First-principles data

We ran r²SCAN on the (100) surface of Si5C2Ge3 (I-4m2) (7.1 Å film) and found that its electronic DOS in a window of about ±0.2 eV centered on the Fermi energy is 0.202 states/eV per atom. We ran HSE06 on boron substituting for carbon (site 4 of 4) in VSi3C4 (P3m1, no. 156) (1 in 16) and found that its M_tot per cell is 3.041 Bohr magnetons and its maximum atom-resolved spin moment is 0.808 Bohr magnetons. When the (110) surface of CsCl-type CsI (Pm-3m) (13.2 Å film) is calculated with PBE, the computed energy gap is 3.34 eV. As measured, CsI (B2 (CsCl type), Pm-3m) has a band gap of 6.4 eV (at zero pressure). When a neutral O vacancy (next to 6 Mg) in MgCdZnO3 (P-3m1) (48-atom cell) is calculated with PBE, the mean outward displacement of first-shell atoms from the defect site is 0.100 Å and the max. displacement of host atoms is 0.101 Å. When MoMnCo2P2 (Pmn21) is calculated with PBE, the net spin moment is 0.53 μ_B/atom. When a two-dimensional (2D) nanosheet of Bi3SbO2S4 is calculated with HSE06+D3(BJ) (remark: doubtful), the VBM depth below vacuum is 5.98 eV. When a (10-10) slab of cesium tantalum telluride (CsTaTe3) (P63/mmc, no. 194) (6.9 Å film) is calculated with PET-OMat-S (machine-learned potential), the surface energy σ is 0.04 J/m². We ran PBE on ordered Cd0.5Zn0.5Te(11-20) (R3m, no. 160) (4.5 Å film) and found that its surface energy σ is 0.16 J/m². We ran PBE on wurtzite AlSb and found that its V/N is 30.2 Å^3/atom. In experiments on AlSb (F-43m), the volume is 28.86 Å³/atom (diffraction). When Cs6Cu2SO (P-3m1, no. 164) is calculated with PBEsol, the heat of formation is -0.37 eV per atom. We ran PBEsol on wurtzite AlAs(11-20) (P63mc, no. 186) (6.0 Å film) and found that its surface energy σ is 0.78 J/m². When a sheet of Ga2SeS (P3m1) (1 layer) is calculated with PBE+D3, the energy of cleavage is 0.27 J/m². When ordered Sn0.5Ge0.5(10-10) (P63mc, no. 186) (11.1 Å film, hydrogen-capped) is calculated with rev-vdW-DF2 (remark: doubtful: the gap is so narrow that the bands may be crossed or inverted), the computed energy gap is 0.13 eV. When neutral hydrogen in an interstitial position in 2H-SiC (48-atom cell, C-rich) is calculated with PBE, the formation energy E_f is 2.92 eV. When oxygen substituting for nitrogen (site 1 of 2) in β-NaFeO2-type MgSiN2 (1 in 16) is calculated with PBEsol, the computed largest spacing between adjacent energy levels near the Fermi level is 3.733 eV and the computed ε(lowest unoccupied) − ε(highest occupied) is 0.000 eV. Experiment gives undoped MgSiN2 (wurtzite-type superstructure, orthorhombic, Pna21) a band gap of 5.6 eV (powder, X-ray absorption and emission spectroscopy). We ran vdW-DF-C09 on ordered Cd0.5Zn0.25Hg0.25Te (Cm, no. 8) and found that its V/N is 32.4 Å^3/atom. When the neutral gallium self-interstitial in ordered In0.25Ga0.75N (P63mc, no. 186) (48-atom cell) is calculated with PBE (remark: doubtful), the M_tot per cell is 0.000 Bohr magnetons and the maximum atom-resolved spin moment is 0.000 Bohr magnetons. We ran PBE on a neutral titanium antisite on the hafnium site (site 3 of 4) in Hf4TiC2N3 (Cm, no. 8) (30-atom cell) and found that its electronic DOS in a window of about ±0.4 eV centered on the Fermi energy is 0.253 states/eV per atom. We ran LDA on a two-dimensional (2D) nanosheet of GeBi2Te4 (R-3m, no. 166) (1 layer) and found that its heat of formation is -0.14 eV per atom. When a slab cut parallel to the (111) plane of intermetallic NbIr3 (about 9 Å thick, with Rh for the outermost Ir) is calculated with PBE, the mean distance to the closest neighbouring atom is 2.638 Å, the thickness excluding van der Waals radii is 6.671 Å and the first-neighbor distance from a substitutional site to the film's host atoms is 2.611 Å. When YScAlInN4 (Pmm2, no. 25) is calculated with PBEsol (remark: doubtful: the cell and its end members may not have kept one structure), the E_mix (ref. YScIn2N4 and YScAl2N4, both Pmm2) is 87.04 meV/atom. We ran PBE0@PBE on ordered Ge0.5Si0.5O2(100) (Pmn21, no. 31) (6.9 Å film) and found that its electron affinity χ is 4.78 eV. We ran PBE on Zr3Te2S(10-10) (R32, no. 155) (3.7 Å film) and found that its vacuum work function is 4.10 eV. When a slab cut parallel to the (001) plane of Ti (about 12 Å thick, with Fe for the outermost Ti) is calculated with PBE, the net spin moment is 0.67 μ_B/atom. When CaLaSn (P63/mmc) is calculated with r²SCAN, the V/N is 31.3 Å^3/atom. When Cd substituting for Mg (site 3 of 3) in LiMg7 (P-6m2) (under +0.5% of biaxial strain in the (0001) plane, 1 in 21) is calculated with SevenNet-0 (machine-learned potential), the substitution energy E_sub is -0.28 eV. When ordered ZnSe0.5Te0.5(11-20) (R3m, no. 160) (8.4 Å film) is calculated with LDA, the VBM depth below vacuum is 5.45 eV. When ordered Zn0.5Cd0.5Se(11-20) (R3m, no. 160) (6.2 Å film) is calculated with HSE06@PBE, the VBM depth below vacuum is 6.25 eV. We ran r²SCAN on ordered W0.8Mo0.2(010) (Fmmm, no. 69) (9.0 Å film) and found that its vacuum work function is 4.85 eV. When ordered Sc0.5Ga0.5N(11-20) (P3m1, no. 156) (6.8 Å film) is calculated with PBE, the electron affinity χ is 2.51 eV. We ran r²SCAN on a (110) film of MoNiSi (about 10 Å thick (on the ordered crystal's own axes), with V for the outermost Mo) and found that its net spin moment is 0.51 μ_B/atom. When a neutral zirconium vacancy defect in ordered Hf0.5Zr0.5O2 (P-421m, no. 113) (24-atom cell, from the pure elements) is calculated with PET-OMat-S (machine-learned potential), the formation energy E_f is 16.60 eV.